[PBE] ordered InP0.4As0.6 [Imm2], ε_biax = +2% in the (010) plane, all other strains zero (remark: without LO-TO splitting): maximum zone-center phonon frequency (no LO-TO splitting) = 288 cm⁻¹
[MACE-MPA-0 (machine-learned potential)] Sn3Sr2BaO9 [P-3m1] (remark: without LO-TO splitting): maximum zone-center phonon frequency (no LO-TO splitting) = 735 cm⁻¹
[PET-OMat-S (machine-learned potential)] Co2OS [P-6m2] (remark: without LO-TO splitting): maximum zone-center phonon frequency (no LO-TO splitting) = 360 cm⁻¹
[SevenNet-l3i5 (machine-learned potential)] Cr4ZnSiC2 [P-6m2] (remark: without LO-TO splitting): maximum zone-center phonon frequency (no LO-TO splitting) = 605 cm⁻¹
[PET-MAD-S 1.6 (machine-learned potential)] Ga8TaTi4Sc [C2/m] (remark: without LO-TO splitting): maximum zone-center phonon frequency (no LO-TO splitting) = 330 cm⁻¹
[PBEsol] ordered Sc0.5Al0.5N [P4/mmm], (110) in-plane biaxial strain of +1.6% (remark: without LO-TO splitting): maximum zone-center phonon frequency (no LO-TO splitting) = 597 cm⁻¹
[Tersoff (force field)] ordered Ge0.75Si0.25 [P63mc], (0001) in-plane biaxial strain of -2.4% (remark: without LO-TO splitting): maximum zone-center phonon frequency (no LO-TO splitting) = 453 cm⁻¹
[PET-MAD-S 1.6 (machine-learned potential)] ZrPd3Si3Ge [Pm] (remark: without LO-TO splitting): maximum zone-center phonon frequency (no LO-TO splitting) = 343 cm⁻¹
[PBEsol] cubic strontium titanium oxide, uniaxially strained by -0.5% along [001] (remark: without LO-TO splitting): maximum zone-center phonon frequency (no LO-TO splitting) = 543 cm⁻¹; vs observed: unstrained SrTiO3 (cubic perovskite, Pm-3m): highest zone-centre phonon = 546.1 cm⁻¹ (single crystal, 300 K, FTIR reflectivity)
[MACE-MPA-0 (machine-learned potential)] Pb2CGe [Pmn21] (remark: without LO-TO splitting): maximum zone-center phonon frequency (no LO-TO splitting) = 398 cm⁻¹
[PBE+D3(BJ)] NbBiCl8 [C2/m] (remark: without LO-TO splitting): maximum zone-center phonon frequency (no LO-TO splitting) = 374 cm⁻¹
[MACE-MPA-0 (machine-learned potential)] Cd2BeO3 [Imm2] (remark: without LO-TO splitting): maximum zone-center phonon frequency (no LO-TO splitting) = 702 cm⁻¹
[PET-OMAD-S+D3(BJ) (machine-learned potential)] lanthanum copper oxytelluride (LaCuOTe) [P4/nmm] (remark: doubtful: it relaxed to a cell whose proportions differ from the given one's by over 8%; without LO-TO splitting): maximum zone-center phonon frequency (no LO-TO splitting) = 363 cm⁻¹
[PBE] Ca2SrF6 [I4/mmm], ε_biax = +2% in the (001) plane, all other strains zero (remark: without LO-TO splitting): maximum zone-center phonon frequency (no LO-TO splitting) = 373 cm⁻¹
[PBE] BiAuSr [P63/mmc], (10-10) in-plane biaxial strain of -1% (remark: without LO-TO splitting): maximum zone-center phonon frequency (no LO-TO splitting) = 121 cm⁻¹
[PET-MAD-S 1.6 (machine-learned potential)] Bi2SnPb [P-6m2] (remark: without LO-TO splitting): maximum zone-center phonon frequency (no LO-TO splitting) = 123 cm⁻¹